We ran B3LYP on In2Al4As5Bi (P3m1) and found that its calculated direct band gap is 0.874 eV.
When Mn2CoIn (F-43m) (-1.2% equibiaxial strain in (001)) is calculated with PBEsol+DMFT, the calculated VBM–CBM gap is 0.00 eV.
We ran PET-MAD-S 1.6+D3(BJ) (machine-learned potential) on Cl3F (Cmc21) and found that its V/N is 23.9 Å³/atom.
When Au2MgZn (P4/mmm) is calculated with SevenNet-l3i5 (machine-learned potential), the lowest optical phonon frequency at Γ (imaginary shown as negative) is 52.86 cm^-1.
We ran HSE12s on Ba6Pt5O15 (R32) (lattice fixed to that of Ba6Ni5O15) (remark: doubtful: a missing or small moment may come from starting with too little spin, or none) and found that its calculated VBM–CBM gap is 1.35 eV.
When C6At6 (P21/c) is calculated with rev-vdW-DF2, the calculated direct band gap is 0.538 eV.
We ran PBEsol on CrOF2 (P4/mmm) (remark: not the ground state) and found that its V/N is 12.7 Å³/atom.
When FePd7 (Fm-3m) is calculated with r2SCAN (remark: without LO-TO splitting), the highest phonon wavenumber at q = 0 (without LO–TO splitting) is 237 cm^-1.
We ran HSE06 on Cu2BiScSe4 (Amm2) and found that its calculated VBM–CBM gap is 1.13 eV.
When AgNCO (P21/m) (under an applied pressure of 3 GPa) is calculated with r2SCAN+D3(BJ), the longest C bond length in the first coordination shell is 1.196 Å and the volume strain εV is -8.697 %.
When Zr5Si4 (R-3m) (+2.25% equibiaxial strain in (0001)) is calculated with PBEsol (remark: doubtful), the E_strained − E_unstrained is 4.620 meV atom⁻¹.
We ran r2SCAN on SiGe (P3m1) and found that its CBM effective mass is 0.27 m_0.
We ran LDA on CoCrRhSe4 (Cm) (UUD spin structure) and found that its calculated VBM–CBM gap is 0.00 eV.
We ran HSE06 on Sr6SSe3Te2 (C2/m) and found that its calculated direct band gap is 2.810 eV.
When Y2Sc2O (P4/mmm) (under an applied pressure of 8 GPa) is calculated with WC, the calculated VBM–CBM gap is 0.00 eV.
We ran optB88-vdW on SnZrS2Se2 (C2/m) and found that its V/N is 24.9 Å³/atom.
We ran r2SCAN on InGaN2 (R-3m) and found that its V/N is 11.0 Å³/atom.
When Ag5Cu3 (Amm2) (uniaxial strain ε = -1.6% along [010]) is calculated with r2SCAN (remark: doubtful), the E_strained − E_unstrained is 1.331 meV atom⁻¹.
When omega-phase Ti is calculated with HSE06, the V/N is 16.9 Å³/atom. When Ti (P63/mmc) is measured, the volume is 17.66 Å³/atom (diffraction).
We ran LDA on C7H10O5 (P21) (under an applied pressure of 1.5 GPa) (remark: doubtful) and found that its directional harmonic mean hole mass ⟨1/mh*⟩⁻¹ is 6.155 m_0.
We ran MACE-MPA-0 (machine-learned potential) on BaCa3Rh6Cu2 (R3m) (uniaxial strain ε = -1.2% along [0001]) and found that its V/N is 18.5 Å³/atom.
When 2H-YCuO2 (P63/mmc) (-1.2% equibiaxial strain in (10-10)) is calculated with G0W0+BSE, the ground-state direct-exciton binding energy is 0.956 eV, the energy of the first bright exciton is 3.610 eV and the index of refraction n at a wavelength of 589 nm accounting for electron-hole attraction is 2.316.
We ran HSE06 on MgTiPd4 (Cmmm) and found that its formation enthalpy is -0.68 eV/atom.
We ran EAM (force field) on CuMo8 (I4/mmm) and found that its V/N is 15.4 Å³/atom.